Calculated properties

Formula	Symmetry	System	Theory	Remark	Result	experiment
SnGeSi₂O₈	#1	-	DFT-PBEsol	-	theoretical E_gap 3.16 eV	-
R8 silicon	#148	(101̄0) face, 3.4 Å film, hydrogen-capped	DFT (r2SCAN)	-	ionization potential 5.61 eV	-
Nb4CN2	I-4m2	(100) surface, 4.4 Å film	r²SCAN+SOC	-	electron work function 3.22 eV	-
Bi₄Sb₂Se₉	-	atomically thin sheet	PBE+D3(BJ)	-	ionization potential 5.60 eV	-
LaCoCuSi2	I-4m2	Mn substituting for Co, 1 in 5	DFT-PBEsol	-	length of lattice vector a 4.084 Å; lattice parameter c 9.773 Å; average of the 4 shortest interatomic distances from the doping site 2.450 Å; relative variation of the volume per atom 1.028 %	-
Sn₂GeSiO₈	#65	neutral Sn vacancy (VSn), 24-atom cell	WC	doubtful: the moment doesn't fit the electron count, so bands are partly filled on this k-mesh	theoretical largest gap near E_F 0.996 eV; theoretical electronic gap between occupied and empty levels 0.000 eV	-
potassium tetrafluoroaluminate	#119	(100) face, 11.0 Å film	DFT (LDA)	-	ionization potential 9.14 eV	-
barium telluride	-	thin (110)-oriented layer, about 10 Å thick, with Sr for the outermost Ba	revTPSS	-	electron affinity 2.66 eV	-
AlGa₃N₄	#8	-	DFT (LDA)	doubtful: it includes the strain energy of another functional's geometry	E_form -0.95 eV/atom	-
2H-tin disulfide	-	atomically thin sheet, 2 layers	DFT (LDA)	-	ionization potential 6.77 eV	SnS2 (P-3m1): ionisation energy = 6.44 eV (single crystal, 300 K, slight surface contamination, possible band bending, XPS)
Cd₄ZnHg₃Se₈	#8	-	Stillinger-Weber (force field)	-	average volume per atom 27.2 A^3/atom	-
L12 AlCu₃	#221	(111) face, 4.3 Å film	EAM (force field)	-	surface formation energy 1.40 J m-2	-
TiCrC₂	#166	neutral Cr vacancy (VCr), 28-atom cell, from the pure elements	DFT-PBEsol	-	E_form 4.97 eV	-
Bi2Te3-type In2Te3	R-3m	-	PBE+D4	-	average volume per atom 30.4 A^3/atom	In2Te3 (F-43m): volume = 35.18 Å³/atom (diffraction)
zincblende indium arsenide	-	neutral antisite As on the In sublattice (AsIn), 32-atom cell	DFT (LDA)	-	average displacement of first-nearest-neighbor atoms away from the defect site -0.015 Å; maximum displacement of a host atom from its unrelaxed position 0.015 Å	-
Si₂CGe	#156	-	DFT-PBEsol	-	length of lattice vector a 3.491 Å; lattice parameter c 5.947 Å; calculated density 3.726 g/cm^3; average nearest-neighbour interatomic distance 2.046 Å; smallest interatomic separation 1.911 Å	-
Li₃Ga₂AlO₆	#12	-	DFT (LDA)	-	Hill shear modulus 96.55 GPa; Young's modulus (Voigt–Reuss–Hill average) 238.4 GPa	-
MgAg₂La	-	thin (110)-oriented layer, about 10 Å thick (on the ordered crystal's own axes), with Pb for the outermost La	DFT-PBEsol	-	electron work function 3.78 eV	-
WMoS2Se2	P-6m2	neutral Se-on-Mo antisite, 24-atom cell, from the pure elements	rev-vdW-DF2	-	E_form 5.40 eV	-
NiAgIn₄	#97	(100) face, 13.6 Å film	DFT-PBE	-	electron work function 3.95 eV	-
TaMo₂	#69	(100) face, 4.8 Å film	RPBE	-	DOS within ~0.2 eV of E_F 1.509 states/eV per atom	-
Zr2HO3	Pn-3m	-	MACE-MPA-0 (machine-learned potential)	-	average volume per atom 11.0 A^3/atom	-
alpha-cristobalite SiO2	P41212	(100) surface, 12.7 Å film	hybrid DFT (HSE06)	-	theoretical direct band gap 3.842 eV	bulk SiO2 (P42/mnm): optical gap = 8.75 eV (single crystal, 290 K, optical absorption threshold)
lutetium niobate	#141	(110) face, 5.0 Å film	HSE06@PBE	-	electron affinity 3.20 eV	-